Formula	Symmetry	System	expt.	Method	Result
Bi2Te3	-	atomically thin sheet, uniaxial Δa/a0 = +3% at fixed transverse dimensions, with a the shortest lattice vector	-	HSE06@PBE	electron affinity 4.4 eV
AuCuSnBi	P3m1	under biaxial strain of +1% in the (11-20) plane	-	GGA-PBE	atomic volume 23 Å³/atom
BaMg2P2	P-3m1	under biaxial strain of +0.75% in the (0001) plane	-	PET-OMat-S+D3(BJ) (machine-learned potential)	atomic volume 25 Å³/atom
HfTiN2	P-6m2	-	-	GGA-PBEsol	density of electronic states g(E) within roughly 0.2 eV on either side of the Fermi level 0.267 states/eV per atom
Cs2AlGaS4	C2	+2.4% biaxial strain in the (001) plane	-	GW (G0W0 from PBEsol)	calculated Eg 4.9 eV
ZnGa2GeO6	P-6m2	-	-	r²SCAN	density of electronic states g(E) within roughly 0.2 eV on either side of the Fermi level 0.064 states/eV per atom
SnGeSi2O8	C2	under biaxial strain of +1.5% in the (001) plane	-	HSE06@PBE	calculated minimum vertical band gap 5.154 eV
Mo3ReS8	Imm2	-	-	r2SCAN+D3(BJ)	ΔEf -0.9 eV per atom
TiNi	P-6m2	-	-	revPBE	density of electronic states g(E) within roughly 0.2 eV on either side of the Fermi level 1.361 states/eV per atom; average Fermi velocity 2.173 10⁵ m/s
VNbTe5	Amm2	-	-	PET-OMat-S (machine-learned potential)	incompressibility 38 GPa
MoO3	Cmcm	at 1 gigapascals	MoO3 (Pnma) at ambient pressure: volume = 12.69 Å³/atom (diffraction)	optB88-vdW	atomic volume 12 Å³/atom
WMo	Cmme	-	-	GGA-PBEsol	lattice parameter a 3.139 Å; b-axis length 4.445 Å; c-axis lattice parameter 8.895 Å; mass per unit volume 14.97 g cm⁻³; mean NN distance 2.716 Å; shortest bond length from W to its first coordination sphere 2.721 Å
InGa3TeSe3	P3m1	-	-	PBE0	calculated minimum vertical band gap 1.796 eV
Ge	P43212	+2.4% uniaxial strain along [110]	-	Tersoff (force field)	lowest zone-center optical phonon frequency (negative if imaginary) 53.82 cm-1
YCuCoP2	I-4m2	-1.5% uniaxial strain along [001]	-	DFT-LDA	density of electronic states g(E) within roughly 0.2 eV on either side of the Fermi level 0.342 states/eV per atom; total energy per atom referenced to zero strain 1.880 meV per atom; uniaxial tensile stress (negative in compression) -2.903 GPa
TiPd6Ge3Si3	P-6m2	-	-	GGA-PBEsol	mass per unit volume 8.253 g cm⁻³; mean NN distance 2.504 Å; lattice parameter a 5.406 Å; c-axis lattice parameter 7.858 Å; mean distance between the titanium site and the 2 closest atoms 2.671 Å